cubic BaZrO₃ by revPBE (remark: without LO-TO splitting) => top optical phonon 453 cm-1; vs observed: highest zone-centre phonon 520 cm⁻¹ (cubic perovskite, ceramic, IR spectroscopy)